We ran HSE06 on HfNi8 (I4/mmm) and found that its calculated bandgap is 0.00 eV.
We ran optPBE-vdW on the (11-20) Hf4SnC2Se surface (P-6m2) (d_slab = 6.7 Å) and found that its calculated bandgap is 0.00 eV.
We ran HSE06 on SrMgSi (Pnma) and found that its calculated bandgap is 0.37 eV.
We ran HISS on TaAl (P63/mmc) and found that its calculated bandgap is 0.00 eV. When TaAl (phase not stated) is measured, the band gap is 0 eV (metallic, no gap).
When the (100) PdPtGe surface (I-4m2) (d_slab = 9.9 Å) is calculated with rVV10, the calculated bandgap is 0.00 eV.
When Ca2Mg4Zn (R-3m) is calculated with HSE06, the calculated bandgap is 0.00 eV.
We ran HISS on a sheet of BSe (R3m) (1 layer) and found that its calculated bandgap is 3.88 eV.
We ran r2SCAN+D4 on InSb2S4F (C2/m) and found that its calculated bandgap is 1.47 eV.
We ran HISS on the (001) surface of Y3Sc2 (C2/c) (12.4 Å film) and found that its calculated bandgap is 0.00 eV.
We ran BEEF-vdW on a (11-20) film of Cs4KH5 (film thickness ~9 Å, plane indexed on the ordered lattice, Tl replacing the outermost Cs atoms) and found that its calculated bandgap is 1.81 eV.
We ran HSE06 on the (001) MnNiGe surface (Pnma) (d_slab = 7.0 Å) and found that its calculated bandgap is 0.00 eV.
When Cd2ZnSeTe2 (I-4m2) is calculated with HSEsol, the calculated bandgap is 1.37 eV.
We ran HISS on the (010) Cd3Zn2Te5 surface (Cm) (d_slab = 8.9 Å) and found that its calculated bandgap is 2.66 eV. Experimentally, Zn0.40Cd0.60Te (alloy, F-43m) has a band gap of 1.84 eV (film, 4.5 K, exciton photoluminescence plus binding energy).
We ran HSE12 on the (11-20) Au4In2Sb surface (R-3m) (d_slab = 5.4 Å) and found that its calculated bandgap is 0.00 eV.
We ran HSE06 on the (10-10) YSc2Al6 surface (P6/mmm) (d_slab = 6.7 Å) and found that its calculated bandgap is 0.00 eV.
When the (010) Zr2CoGa surface (P2_1/m) (d_slab = 5.6 Å) is calculated with r2SCAN, the calculated bandgap is 0.00 eV.